cubic Ag2Na (space group Fd-3m)
functional: DFT-PBE
lattice constant a: 8.020 Å
measured: a = 7.943 Å (powder X-ray diffraction)

monoclinic Mo2SeTe7W2 (space group Pm)
functional: r²SCAN+rVV10
lattice constant a: 6.229 Å
b-axis lattice constant: 3.473 Å
unit cell dimension c: 14.16 Å